{"formula": "Pr₂Ru₂O₇ (praseodymium ruthenate)", "sg": "No. 227", "xc": "HSE06", "remark": "4f levels left out", "calculated smallest direct gap [eV]": 1.67, "experiment": "band gap 0.25 eV (at an unstated temperature, from the optical conductivity)"}
{"formula": "RbLaTeSe", "sg": "No. 160", "xc": "HSE06", "calculated smallest direct gap [eV]": 2.91, "calculated band gap including spin-orbit coupling [eV]": 2.15, "calculated min. direct gap (incl. SOC) [eV]": 2.76}
{"formula": "C₁₅H₂₆O₃S", "sg": "No. 1", "xc": "HSE06", "calculated smallest direct gap [eV]": 5.93, "calculated band gap including spin-orbit coupling [eV]": 5.86}
{"formula": "PbMgNiO₄", "sg": "No. 74", "xc": "r²SCAN+U", "calculated smallest direct gap [eV]": 1.00, "calculated band gap including spin-orbit coupling [eV]": 1.02}
{"formula": "LiNpZrSe₄", "sg": "No. 74", "xc": "HSE06", "calculated smallest direct gap [eV]": 0.40}
{"formula": "C₁₄H₁₇BrCl₂N₂S", "sg": "No. 2", "xc": "r²SCAN+rVV10", "calculated smallest direct gap [eV]": 3.77}
{"formula": "Ag₂FeSbO₆", "sg": "No. 14", "xc": "HSE06", "calculated smallest direct gap [eV]": 1.67, "calculated band gap including spin-orbit coupling [eV]": 1.58}
{"formula": "CsBiZn₂Cl₈", "sg": "No. 148", "xc": "HSE06", "calculated smallest direct gap [eV]": 4.58, "calculated band gap including spin-orbit coupling [eV]": 3.47, "calculated min. direct gap (incl. SOC) [eV]": 3.47}
{"formula": "LiCrGe₂O₆", "sg": "No. 15", "xc": "HSE06", "calculated smallest direct gap [eV]": 4.75}
{"formula": "BaMnB₂O₅", "sg": "No. 14", "xc": "HSE06", "calculated smallest direct gap [eV]": 4.30}
{"formula": "Er6CoBr10", "sg": "P-1", "xc": "HSE06", "remark": "4f levels left out", "calculated smallest direct gap [eV]": 0.71}
{"formula": "Rb₂Li₂PuO₆", "sg": "No. 166", "xc": "HSE06", "calculated smallest direct gap [eV]": 2.49}
{"formula": "Ca₂PdO₄", "sg": "No. 55", "xc": "GW (G0W0@r²SCAN)", "calculated smallest direct gap [eV]": 2.79, "QP renormalization factor Z_VBM": 0.73, "quasiparticle renormalization factor Z at the CBM": 0.74, "calculated band gap including spin-orbit coupling [eV]": 2.53, "calculated min. direct gap (incl. SOC) [eV]": 2.79}
{"formula": "CaMn₂O₄", "sg": "No. 70", "xc": "r²SCAN+U", "calculated smallest direct gap [eV]": 2.14}
{"formula": "GaAsO₄·H₂O", "sg": "No. 15", "xc": "HSE06", "calculated smallest direct gap [eV]": 5.17, "calculated band gap including spin-orbit coupling [eV]": 5.17}
{"formula": "TiP₂S₆", "sg": "No. 43", "xc": "HSE06", "calculated smallest direct gap [eV]": 2.36, "calculated band gap including spin-orbit coupling [eV]": 2.32}
{"formula": "NaMgF₃ (sodium magnesium fluoride)", "sg": "No. 63", "xc": "HSE06", "calculated smallest direct gap [eV]": 9.26, "calculated band gap including spin-orbit coupling [eV]": 9.25}
{"formula": "SrCa₂Rh₃O₈", "sg": "No. 160", "xc": "HSE06", "calculated smallest direct gap [eV]": 0.14}
{"formula": "Ag2AuAlF6", "sg": "C2/m", "xc": "HSE06", "calculated smallest direct gap [eV]": 3.11, "calculated band gap including spin-orbit coupling [eV]": 2.98, "calculated min. direct gap (incl. SOC) [eV]": 3.09}
{"formula": "C₃₀H₃₂N₄O₂S₂", "sg": "No. 2", "xc": "r²SCAN+rVV10", "calculated smallest direct gap [eV]": 2.36}
{"formula": "ordered Rb₁.₅Na₀.₅MnCl₄", "sg": "No. 164", "xc": "HSE06", "calculated smallest direct gap [eV]": 5.32}
{"formula": "Rb₃Sr(PO₄)₂", "sg": "No. 12", "xc": "HSE06", "calculated smallest direct gap [eV]": 1.17}
{"formula": "NaBaGaSe₃", "sg": "No. 62", "xc": "r²SCAN+rVV10", "calculated smallest direct gap [eV]": 2.27}
{"formula": "NdSBr", "sg": "No. 14", "xc": "HSE06", "remark": "4f levels left out", "calculated smallest direct gap [eV]": 3.56}